DFT results

corundum-type diindium trioxide by optB88-vdW (remark: doubtful: it includes the strain energy of another functional's geometry) -> energy relative to the Ia-3 structure 20.87 meV/atom
perovskite-type rubidium niobate (Amm2), -1.2% strain applied along the [001] axis by DFT (LDA) -> computed smallest direct gap 2.801 eV
WMoS₃Te (P3m1), -4.5% isotropic strain within the (0001) plane by MACE-MPA-0+D3(BJ) (machine-learned potential) -> energy relative to the unstrained cell 73.33 meV/atom, mean in-plane stress, positive in tension -15.05 GPa
CuInBr₄ (C2/m), at 1 GPa by PBE+D3(BJ) (remark: doubtful) -> hole mass (harmonic mean over directions) 1.791 m_e
fcc titanium by DFT (PBE) -> volume 17.3 Å³ per atom [experimental value: Ti (P63/mmc): volume 17.64 Å³/atom (diffraction)]
cubic perovskite BaNbO3 (Pm-3m), +1.5% uniaxial strain along [110] by CHGNet 0.3.0 (machine-learned potential) -> energy relative to the unstrained cell 1.226 meV/atom, uniaxial stress, positive in tension 1.740 GPa
MgO (Pm-3n) by DFT (PBEsol) -> volume 14.5 Å³ per atom [experimental value: MgO (Fm-3m): volume 9.34 Å³/atom (300 K, diffraction)]
cubic KBH4 (F-43m), -1% uniaxial strain along [110] by HSE06@PBE -> computed band gap 7.42 eV
copper antimony diselenide (CuSbSe₂) (Pnma), in the CuSbS₂ lattice by DFT (r2SCAN) -> computed band gap 0.31 eV [experimental value: unstrained CuSbSe2 (Pnma): optical gap 1.05 eV]
ordered CdS₀.₅Se₀.₅, free-standing 2D crystal by DFT (PBEsol) (remark: doubtful) -> ionization potential 4.91 eV
NbRu (Cmmm) by PW91 (remark: doubtful: it includes the strain energy of another functional's geometry) -> energy relative to the CsCl type structure 92.06 meV/atom
germanium(II) selenide (GeSe), free-standing 2D crystal by DFT (PBE) (remark: without LO-TO splitting) -> highest zone-center phonon frequency 232 cm⁻¹
YReFe₂Si₂ (Cmmm) by PET-OMat-S (machine-learned potential) -> lowest optical phonon at the zone centre (negative if imaginary) 120.1 cm⁻¹
CuBiTeSe (Pmc2₁), +2% isotropic strain within the (100) plane by revPBE -> volume 32.0 Å³ per atom
Al4C2Ge (R3m), at 3 GPa by DFT (PBE) -> volume 14.2 Å³ per atom
Cd2In2O5 (P63/mmc) by MACE-MPA-0 (machine-learned potential) -> elastic constant C44 23.18 GPa, Poisson's ratio (Hill average) 0.398, longitudinal speed of sound in a polycrystal 4.842 km/s, transverse speed of sound in a polycrystal 1.998 km/s, elastic Debye temperature 270.9 K
Mg₃Al₄ (C2/m), +1% isotropic strain within the (001) plane by DFT (LDA) -> longest distance from Al to its first shell of neighbours 3.162 Å, strain normal to the (001) plane -0.872 %
Mg₂ZnO₃ (P3̄m1), -0.8% strain applied along the [0001] axis by DFT (r2SCAN) -> mean transverse strain 0.164 %
MoO2 (Fd-3m), on the lattice of MnO2 by revTPSS -> density of states within about 0.4 eV of the Fermi level 0.564 states/eV per atom
chalcopyrite BeGeP₂, -3% strain applied along the [001] axis by PET-OMat-S (machine-learned potential) -> volume 17.5 Å³ per atom
ordered ZnS₀.₅Te₀.₅ (P3m1) by LDA (VWN) (remark: doubtful: the gap is so narrow that the bands may be crossed or inverted) -> computed band gap 0.12 eV [experimental value: ZnS0.5Te0.5 (alloy): band gap 2.36 eV]
Pb₂BiTaO₆ (R3̄), +2% strain applied along the [112̄0] axis by HSE06@PBE -> computed smallest direct gap 2.977 eV
Ta2Nb3N5 (Cm) by DFT (PBEsol) -> density of states within about 0.2 eV of the Fermi level 0.084 states/eV per atom
CaMgOS (Pmmm) by DFT (PBE) -> volume 19.0 Å³ per atom